Computed values

Task: estimate the r2SCAN result for SnSi6C (space group P-42m, no. 111) (+2.4% (001) biaxial strain).
Answer: theoretical bandgap 0.00 eV

Task: estimate the HSE06 result for InB3N4 (space group P-43m) (at 12 GPa).
Answer: theoretical bandgap 4.71 eV

Q: What does HSE06 give for Ca3SeC3 (space group P-6m2, no. 187)?
A: The theoretical bandgap is 1.93 eV.

Task: estimate the r²SCAN+SOC result for BSi2As (space group I-42d, no. 122) (remark: doubtful: the gap is so narrow that the bands may be inverted).
Answer: reciprocal of the direction-averaged inverse hole effective mass 0.256 m_0

Q: What does TM give for In2Se (space group P-3m1, no. 164) (-1.5% (11-20) biaxial strain)?
A: The V/N is 25.2 A^3/atom.

Task: estimate the OFR2 result for MoPt3 (space group Pmmn, no. 59) (+1.6% (100) biaxial strain).
Answer: V/N 15.3 A^3/atom

Task: estimate the optB88-vdW result for LaScGa2 (space group P4/mmm) (+1% uniaxial strain along [001], other dimensions held).
Answer: electronic density of states near the Fermi level (within about 0.2 eV) 0.631 states/eV per atom, mean Fermi speed 3.648 10⁵ m/s, strain-induced change in total energy 0.798 meV/atom and stress along the uniaxial loading direction (positive for tension) 1.066 GPa

Q: What does r2SCAN give for Be2CdZn3Te6 (space group P3m1, no. 156)?
A: The unit-cell parameter a is 4.261 Å, the lattice parameter c is 21.09 Å, the ρ is 5.470 g/cm3, the mean nearest-neighbour distance is 2.572 Å, the min. Zn–1NN distance is 2.629 Å and the maximum first-shell bond length around zinc is 2.639 Å.

Task: estimate the DD-RSH-CAM result for Pb3Zn2Se5 (space group R3m, no. 160) (+2% (0001) biaxial strain).
Answer: theoretical lowest direct bandgap 1.315 eV

Q: What does PBEsol give for Ti7MnGe4 (space group C2/m) (+1.6% biaxial strain in the (001) plane)?
A: The electronic density of states near the Fermi level (within about 0.4 eV) is 0.746 states/eV per atom, the strain-induced change in total energy is 8.313 meV/atom and the average in-plane stress (tensile positive) is 5.250 GPa.

Q: What does LDA give for wurtzite ZnO (space group P63mc, no. 186) (-2.4% (10-10) biaxial strain) (remark: without LO-TO splitting)?
A: The highest-frequency Γ mode without LO–TO splitting is 560 cm⁻¹.
In experiments on ZnO (P63mc), the highest zone-centre phonon is 552 cm⁻¹ (the silent B1 mode, at 10 K, by inelastic neutron scattering, on a single crystal).

Q: What does HSE06 give for TiMo2Mn (space group F-43m)?
A: The stiffness matrix element C44 is 53.69 GPa, the VRH Poisson's ratio is 0.347, the longitudinal wave speed c_L in a polycrystal is 6.319 km/s, the transverse sound velocity v_t of the polycrystalline aggregate is 3.061 km/s and the Debye temperature (elastic) is 423.5 K.

Task: estimate the HSE12 result for LiAlS2 (space group P3m1).
Answer: theoretical bandgap 4.10 eV

Task: estimate the HISS+SOC result for Pt3Rh (space group Cmmm).
Answer: electronic density of states near the Fermi level (within about 0.2 eV) 0.968 states/eV per atom and mean Fermi speed 3.826 10⁵ m/s

Q: What does PET-MAD-S 1.6 (machine-learned potential) give for Ge5C (space group P21, no. 4)?
A: The V/N is 17.3 A^3/atom.

Task: estimate the OFR2 result for HfAgGa2 (space group P4/mmm).
Answer: ΔE_f -0.31 eV atom⁻¹